Computed values

An atomically thin sheet of 3R-MoSSe (2-layer-thick film) was studied in revTPSS (remark: doubtful), where its ionization energy equals 4.49 eV. Ge3C in P3m1 was studied in PET-OMat-S (machine-learned potential), where its shear modulus (Hill average) equals 43.07 GPa, its Young's modulus (Hill average) equals 109.9 GPa, its elastic constant C11 equals 124.0 GPa, its elastic constant C12 equals 50.35 GPa, its elastic constant C13 equals 54.74 GPa and its elastic constant C33 equals 178.3 GPa. Neutral Mo on the W site (MoW) in WMoN₂ in P6₃/mmc (32 atoms per supercell) was studied in DFT (PBEsol), where its density of states within about 0.4 eV of the Fermi level equals 0.404 states/eV per atom. Within DFT (PBE), the (010) face of CoNiGeSi in Pmn2₁ (thickness t = 15.9 Å) is found to have a work function of 4.68 eV. TlAlSe₂ in I4/mcm was studied in rev-vdW-DF2, where its highest zone-centre vibration of the computed cell equals 385.9 cm⁻¹. A neutral Sb vacancy (VSb) (next to 2 Cd, 6 Na and 1 Sr) in Na₂SrCdSb₂ in Pmc2₁ (24 atoms per supercell) was studied in DFT (PBEsol) (remark: doubtful), where its net spin moment of the cell equals 0.332 μB and its largest spin moment on one atom equals 0.024 μB. The (100) face of TaMnGe₄ in C2/m (thickness t = 4.1 Å) was studied in DFT (PBEsol), where its work function equals 4.59 eV. An atomically thin sheet of orthorhombic germanium selenide (2-layer-thick film) was studied in rVV10 (remark: doubtful: the k-points may have missed a band edge, or a crossing of bands), where its computed band gap equals 1.08 eV. Experimentally, GeSe (Pnma) has a band gap of 1.26 eV (nanostructure, 4 layers, diffuse reflectance). Neutral Ni on the Mo site (NiMo) (next to 8 Al and 2 Cu) in Mo₂CuNiAl₈ in P4/mmm (24-atom cell, chemical potentials of the pure elements) was studied in r2SCAN meta-GGA (remark: doubtful: it includes the strain energy of another functional's geometry), where its formation energy equals 0.86 eV. Within DFT-LDA, Mg3NP in Pnma (remark: doubtful: it includes the strain energy of another functional's geometry) is found to have a formation energy of -0.98 eV per atom. A (101) slab of SrFe₂As₂ (Sr-122) (roughly 8 Å in thickness, outermost As sites occupied by Bi) was studied in DFT (PBE), where its work function equals 4.20 eV. The (001) face of MoSBr in F4̄3m (thickness t = 15.1 Å) was studied in DFT (PBE), where its electron affinity equals 4.42 eV. SnGe3SSe3 in Pm was studied in rVV10, where its lattice constant a equals 4.460 Å, its lattice constant b equals 3.980 Å and its lattice constant c equals 11.35 Å. Neutral C in an interstitial position (Cᵢ) in W₂MoN₃ in P6̄m2 (24 atoms per supercell) was studied in MS2, where its density of states within about 0.4 eV of the Fermi level equals 0.365 states/eV per atom. Within PBE+D3(BJ), Ge substituting for Ga (GeGa) (site 1 of 2) in In₂Ga₂Se₃Te in P3m1 (25% Ge doping) is found to have a computed gap between filled and empty levels of 0.000 eV. Within DFT (PBEsol), BaPd₂PAs in P4mm is found to have a formation energy of -0.80 eV per atom. Neutral Pb on the Bi site (PbBi) (site 1 of 2) in kochkarite (PbBi₄Te₇) in P3̄m1 (36-atom cell, chemical potentials of the pure elements) was studied in DFT-LDA (remark: doubtful: it includes the strain energy of another functional's geometry), where its formation energy equals 0.27 eV. Within DFT (PBEsol), the (112̄0) face of SnSi₃C₄ in P3m1 (thickness t = 6.4 Å) is found to have a mean distance to the nearest neighbour of 1.847 Å, a distance between the film's outermost nuclei of 5.613 Å and a shortest distance between two atoms of 1.756 Å. Within DFT (PBEsol), HfTiB2 in Pmn21 is found to have a lowest optical phonon at the zone centre (negative if imaginary) of 143.8 cm⁻¹. Within PET-OMAD-S+D3(BJ) (machine-learned potential), Li₄Zn₃CdP₄ in P4̄3m is found to have a transverse speed of sound in a polycrystal of 3.541 km/s and an elastic Debye temperature of 470.0 K. Within HSE06@PBE, a (001) slab of HfO₂ (hafnium oxide) (thickness ≈ 13 Å) is found to have an electron affinity of 1.76 eV. The (100) face of CoNiAl₂ in P2₁ (thickness t = 13.7 Å) was studied in DFT-LDA (remark: doubtful: it includes the strain energy of another functional's geometry), where its surface energy equals 2.11 J/m². A neutral Ac vacancy (VAc) in Ba₃Ac in P6₃/mmc (24 atoms per supercell) was studied in DFT (PBEsol), where its density of states within about 0.4 eV of the Fermi level equals 1.690 states/eV per atom. Within DFT-LDA, the (001) face of ReSTe in F4̄3m (thickness t = 15.0 Å) is found to have a work function of 4.94 eV.